DFT results

- AlSb (space group F-43m), +4.5% biaxial strain in the (111) plane: RPBE volume 33.0 Å³/atom [experiment: unstrained AlSb (F-43m): volume = 28.86 Å³/atom (diffraction)]
- tetragonal Hf5C2N3 (space group I4/mmm): PW91 density of states within about 0.2 eV of the Fermi level 0.231 states/eV per atom
- orthorhombic WMo3Te8 (space group Pmm2): PBE (remark: doubtful) hole mass (harmonic mean over directions) 1.257 m_e
- tetragonal BaSrTa2O6 (space group P4/mmm): PBE volume 13.8 Å³/atom
- rhombohedral WSSe (space group R3m): optB88-vdW volume 19.8 Å³/atom
- monoclinic Ga2PAs (space group Pm), -1.2% (010) biaxial strain: HSE06@PBE computed band gap 1.79 eV [experiment: unstrained Ga2PAs (alloy, F-43m): band gap = 2.0 eV (300 K)]
- orthorhombic GaAl2As2Sb (space group Imm2): PBEsol lattice constant a 4.128 Å, lattice constant b 12.37 Å, lattice constant c 5.821 Å, density 4.417 g/cm³, mean distance to the nearest neighbour 2.487 Å
- monoclinic FeCoB (space group Cm): PET-OMat-S (machine-learned potential) formation energy -0.29 eV/atom
- trigonal Pb2SnSe3 (space group P-3m1): SCAN (remark: doubtful: the gap is so narrow that the bands may be crossed or inverted) computed smallest direct gap 0.093 eV [experiment: Pb2SnSe3 (alloy, Fm-3m): band gap = 0.1 eV (film, doped, 2 K, infrared Landau-level magneto-spectroscopy)]
- hexagonal ReSTe (space group P-6m2): LDA computed band gap 0.00 eV
- rhombohedral yttrium monoaluminate (space group R-3c), +1.5% [0001] uniaxial strain, lateral dimensions fixed: PBEsol lowest optical phonon at the zone centre (negative if imaginary) -47.73 cm⁻¹, mean electronic relative permittivity 4.279 [experiment: unstrained YAlO3 (orthorhombic distorted perovskite (Pbnm), Pnma): electronic permittivity = 3.625 (single crystal, along b, 300 K, spectroscopic ellipsometry)]
- ZrWO5 (space group Pm), +2% biaxial strain in the (001) plane, other dimensions held: GLLB-SC hole mass (harmonic mean over directions) 2.205 m_e